* Mg4Rh8Al3Si (Pm-3m): r2SCAN+rVV10 energy of formation -0.9 eV/atom
* La4Sc2O (I4/mmm): HSE06 lowest optical phonon at the zone centre (negative if imaginary) 40.85 cm⁻¹
* Mo5 Ta3 (R32, #155): PBEsol (remark: doubtful: two programs disagree under PBEsol) refractive index at 589 nm 3.704, extinction coefficient at 589 nm 4.586
* Ir3Co4 (Imm2): SevenNet-0 (machine-learned potential) (remark: not the ground state) volume 13 Å³/atom
* 1T-HfSe2, +3% [0001] uniaxial strain, lateral dimensions fixed: LDA energy relative to the unstrained cell 1.933 meV/atom, uniaxial stress, positive in tension 1.147 GPa
* SrPtGe (P213): r2SCAN lattice constant a 6.629 Å, density 8.102 g/cm³, mean distance to the nearest neighbour 2.691 Å; vs expt.: a = 6.602 Å
* Al1 Mn1 Pt1 Ti1 (F-43m, #216): r2SCAN+SOC hole mass (harmonic mean over directions) 0.569 m_e
* inverse perovskite Sr3SnO, (001) biaxial strain, ε∥ = -3%, ε⊥ = 0: HSE06 calculated band gap 0.0 eV
* Ge1 Se4 Sn1 (P-42c, #112): HSE06 calculated smallest direct gap 1.426 eV, median energy of the optical transitions 5.522 eV
* O2 Si1 (P6322, #182), uniaxial strain ∥ [11-20]: -2.4%: mBJ mean electron mass 0.64 m_e; vs expt.: O2 Si1 (amorphous): electron mass = 0.5 m_e (film, tunnelling effective mass, thermally grown thin oxide, Fowler-Nordheim tunnelling)
* Bi1 Er1 Zr1 (P4/nmm, #129), at p = 1.5 GPa: HSE06 net moment 0.8 μB/atom
* Ni1 O6 Sc2 V1 (P21/c, #14): r2SCAN volume 10 Å³/atom
* Ag1 Al2 Co4 Ni1 (Cmmm, #65): MACE-MPA-0 (machine-learned potential) lowest optical phonon at the zone centre (negative if imaginary) -33.92 cm⁻¹
* C6H4Br2O2Se (Pc, #7): HSE06+D3(BJ) (remark: doubtful) hole mass (harmonic mean over directions) 4.893 m_e
* Re1 S3 Se1 W1, 2D slab, uniaxial strain εxx = +1%, x ∥ shortest lattice vector: r2SCAN density of states within about 0.2 eV of the Fermi level 0.525 states/eV per atom, energy relative to the unstrained cell 0.693 meV/atom, uniaxial stress, positive in tension 0.553 N/m
* NbVO5 (P4/nmm), +2% uniaxial strain along [001]: r2SCAN energy relative to the unstrained cell 1.017 meV/atom, uniaxial stress, positive in tension 1.399 GPa